First-principles data

Within HSEsol, B1 ClRb is found to have a calculated min. direct gap of 6.23 eV. Experimentally, ClRb (Fm-3m) has a band gap of 8.3 eV.
Within r2SCAN, corrected for spin-orbit coupling, S3TaTl (#62) is found to have a calculated min. direct gap of 0.75 eV. In experiments on it, the optical gap is 0.78 eV (at an unstated temperature).
Within r2SCAN+D4, Cs2PdSe8 (I41/acd) is found to have a calculated min. direct gap of 1.41 eV.
Within r2SCANh, CrF3 (#167) is found to have a calculated min. direct gap of 4.60 eV.
Within QSGW, orthorhombic Ca2Ge (on the r2SCAN structure) is found to have a calculated min. direct gap of 1.03 eV.
Within PBEsol, apatite Ca5FO12P3 is found to have a calculated min. direct gap of 5.67 eV.
Within G0W0 from r2SCAN, plus r2SCAN's shift by spin-orbit coupling, marcasite-type As2Os (on the r2SCAN structure) is found to have a calculated min. direct gap of 1.19 eV.
Within HSE06 with spin-orbit coupling, CaI2 (#164) (on the r2SCAN+rVV10 structure) is found to have a calculated min. direct gap of 4.90 eV.
Within PBEsol-1/2, rock-salt AgBr (Fm-3m) (on the r2SCAN structure) is found to have a calculated min. direct gap of 4.33 eV. In experiments on AgBr (phase not stated), the smallest direct gap is 4.44 eV (4.2 K, exciton peak plus binding energy, optical absorption).
Within r2SCAN+rVV10, T′-CuNd2O4 (#139) (remark: 4f levels left out) is found to have a calculated min. direct gap of 0.81 eV.
Within PBE0, LuPrSe3 (#63) (remark: 4f levels left out) is found to have a calculated min. direct gap of 2.28 eV.
Within HSE06, orthorhombic Br3CsPb (#62) (on the r2SCAN+rVV10 structure) is found to have a calculated min. direct gap of 2.64 eV.
Ga4GePb4S12 (#114) (on the r2SCAN structure) was studied in G0W0 from PBE, where its calculated min. direct gap equals 3.37 eV. In experiments on it, the band gap is 2.35 eV (optical spectrum).
F3Sc (#221) was studied in HSE06+D3, where its calculated min. direct gap equals 9.37 eV.
P2Pd3S8 (#164) (on the r2SCAN+rVV10 structure) was studied in G0W0 from r2SCAN, where its calculated min. direct gap equals 2.74 eV.
Within G0W0 from r2SCAN, BiS2Tl (#166) (on the r2SCAN+rVV10 structure) is found to have a calculated min. direct gap of 0.99 eV. Experiment gives it a band gap of 0.4 eV.